First-principles data

Within DFT-r2SCAN, Zn2SnGeO6 (C2/m) is found to have a volume of 11 Å³/atom. LISe (P4/mmm) was studied in DFT-r2SCAN, where its volume equals 21 Å³/atom. YRuBi (F-43m) was studied in DFT-PBEsol, where its volume equals 24 Å³/atom. Within DFT-PBEsol, CrZr4NbN6 (P-3m1) is found to have a volume of 11 Å³/atom. Within PET-OMAD-S (machine-learned potential), Zn4SSe2Te (P3m1) is found to have a volume of 23 Å³/atom. Within DFT-PBE, Pt2Cu3 (I4/mmm) is found to have a volume of 13 Å³/atom. Ge5Si7 (P3m1) was studied in PET-OMAD-S (machine-learned potential), where its volume equals 21 Å³/atom. Within PBE+D3, ZnSiN2 (R3m) is found to have a volume of 11 Å³/atom. Pb2TiSnO6 (P4/mmm) (under an applied pressure of 5 GPa) was studied in DFT-PBE, where its volume equals 13 Å³/atom. β-quartz silicon dioxide was studied in DFT (LDA), where its volume equals 13 Å³/atom. Experiment gives it a volume of 13.23 Å³/atom (diffraction). Within DFT-PBEsol, VCl (Fm-3m) (remark: not the ground state) is found to have a volume of 17 Å³/atom. NiAl2In (P2/m) ((001) in-plane biaxial strain of +2.4%) was studied in PET-OMAD-S (machine-learned potential), where its volume equals 17 Å³/atom. Li2SrSnS4 (I-42m) (under an applied pressure of 2 GPa) was studied in DFT-PBEsol, where its volume equals 21 Å³/atom. Measurements on Li2SrSnS4 (I-42m) at ambient pressure find a volume of 21.94 Å³/atom (296 K, diffraction). Within PBE+U, K2MnNiF6 (R3m) is found to have a volume of 15 Å³/atom. Within DFT-PBE, SnGe (F-43m) (under an applied pressure of 3 GPa) is found to have a volume of 28 Å³/atom. ZnSiSb2 (P3m1) (+3.6% [0001] uniaxial strain) was studied in SevenNet-0 (machine-learned potential), where its volume equals 29 Å³/atom. MgCdS2 (R3m) ((0001) in-plane biaxial strain of -2%) was studied in DFT-PBE, where its volume equals 24 Å³/atom. Sn2GeSe3 (P-3m1) was studied in MACE-MPA-0 (machine-learned potential), where its volume equals 26 Å³/atom. Within DFT (LDA), GeSiC2 (P-6m2) is found to have a volume of 14 Å³/atom. Within SevenNet-0 (machine-learned potential), Ge3Si3N8 (R-3m) ((0001) in-plane biaxial strain of +1%) is found to have a volume of 9 Å³/atom. ScFeRh (Imma) was studied in PET-OMat-S (machine-learned potential), where its volume equals 16 Å³/atom. ReMoO6 (P4/mmm) (+2% biaxial strain in the (001) plane) was studied in DFT (LDA), where its volume equals 14 Å³/atom. Within PET-OMat-S (machine-learned potential), FeNiB2 (P2_1/m) is found to have a volume of 8 Å³/atom. zinc blende gallium(III) nitride was studied in PET-OMat-S (machine-learned potential), where its volume equals 12 Å³/atom. As measured, GaN (P63mc) has a volume of 11.52 Å³/atom (diffraction).